DFT results

stannite-type Cu₂HgSiTe₄
functional: PET-OMAD-S (machine-learned potential)
volume per atom: 27.5 A^3/atom

monoclinic LiMgBO₃ (C2/c)
functional: LDA
volume per atom: 8.7 A^3/atom

monoclinic CdHfSi₂O₇ (C2), under biaxial strain of -0.8% in the (100) plane
functional: GGA-PBEsol
volume per atom: 12.1 A^3/atom

InGaZnO4 (R3m), -1.6% biaxial strain in the (0001) plane
functional: r2SCAN+rVV10
volume per atom: 11.4 A^3/atom

orthorhombic ordered InTe₀.₅S₀.₅ (Ima2)
functional: r²SCAN
volume per atom: 29.8 A^3/atom

rock-salt LaAs, under biaxial strain of -3.6% in the (001) plane
functional: GGA-PBE
volume per atom: 27.9 A^3/atom
expt.: unstrained LaAs (Fm-3m): volume 28.72 Å³/atom (diffraction)

rhombohedral CoPdSi₄ (R-3m), -1% axial strain in the [0001] direction
functional: PET-MAD-S 1.6 (machine-learned potential)
volume per atom: 14.1 A^3/atom

cubic Co₃Te₄ (Fd-3m)
functional: MACE-MPA-0 (machine-learned potential)
volume per atom: 21.1 A^3/atom

InTaSe4 (P-6m2), at 1 GPa
functional: optB88-vdW
volume per atom: 23.5 A^3/atom

orthorhombic NiCrO₄ (Pnma)
functional: SevenNet-0 (machine-learned potential)
volume per atom: 12.7 A^3/atom
expt.: NiCrO4 (Cmcm): volume 11.57 Å³/atom (diffraction)

cubic GdS (Fm-3m), under biaxial strain of -3% in the (11-20) plane
functional: SevenNet-0 (machine-learned potential)
volume per atom: 21.4 A^3/atom

orthorhombic HfZrTi₂O₈ (C222), under biaxial strain of +1% in the (100) plane
functional: vdW-DF
volume per atom: 13.5 A^3/atom